| Compound | Symmetry | System | Theory | Result | expt. |
|---|---|---|---|---|---|
| FeCuCsF6 | C2/m | - | r²SCAN+U | net moment 0.00 μB/atom | - |
| Cr2TbB6 | Immm | - | GGA-PBE | shear modulus 177.7 GPa; Young's modulus 426 GPa | - |
| Be2TaB2 | I4/mmm | - | r²SCAN | shear modulus 198 GPa; Young's modulus 461 GPa | - |
| pyroxene CoSrGe2O6 | - | - | r²SCAN+U | net moment 0.00 μB/atom | - |
| K3LuV2O8 | P-3m1 | - | r²SCAN+rVV10 | volume 15.6 Å³/atom | volume 16.07 Å³/atom (293 K, diffraction) |
| CoLa9 | P-3m1 | - | r²SCAN | energy of formation -0.02 eV/atom | - |
| B2 CuSc | - | - | r²SCAN | density 5.32 g/cm³; energy above competing phases -36 meV/atom; cohesive energy 4.23 eV/atom; states at Fermi level 0.62 per eV per atom | - |
| BaZr(BO3)2 (barium zirconium borate) | R-3 | - | r²SCAN | net moment 0.00 μB/atom | - |
| FeOs2O6 | P42/mnm | - | r²SCAN | net moment 0.00 μB/atom | - |
| breithauptite (nickel monoantimonide) | - | - | r²SCAN | net moment 0.00 μB/atom | - |
| Ni4CoSc | F-43m | - | r²SCAN | volume 12.3 Å³/atom | - |
| SrNa2P4O12 | I-4 | - | r²SCAN | net moment 0.00 μB/atom | - |
| V3SbH4 | P4/mmm | - | r²SCAN | calculated band gap 0.00 eV | - |
| HfCl (hafnium(I) chloride) | R-3m | - | GGA-PBE | net moment 0.00 μB/atom | - |
| LaKTeS | R-3m | - | r²SCAN+rVV10 | net moment 0.00 μB/atom | - |
| Ta5C3Sb | P-3m1 | no spin | r²SCAN+rVV10 | volume 14.6 Å³/atom | - |
| Mo2CaBaO8 | C2/c | - | HSE06 | calculated least direct gap 6.00 eV; density 3.64 g/cm³; energy above competing phases 24 meV/atom | - |
| PbMgK2 | P4/nmm | - | r²SCAN | net moment 0.00 μB/atom | - |
| PdNa2C2 | P-3m1 | - | r²SCAN+rVV10 | shear modulus 22 GPa; Young's modulus 57 GPa | - |
| CaTe (calcium monotelluride) | F-43m | - | HSEsol | net moment 0.00 μB/atom | - |
| Hf2EuRbO6 | P-31m | - | r²SCAN | calculated band gap 1.00 eV | - |
| Al3FeO6 | R3 | - | r²SCAN+U | density 4.34 g/cm³; energy above competing phases 28 meV/atom | - |
| Zr4Ir4Si7 | I4/mmm | - | r²SCAN | density 9.43 g/cm³; energy above competing phases 58 meV/atom; cohesive energy 6.51 eV/atom; states at Fermi level 0.37 per eV per atom | - |
| Ba(OH)Br (barium hydroxide bromide) | Pnma | - | r²SCAN | bulk modulus 25 GPa | - |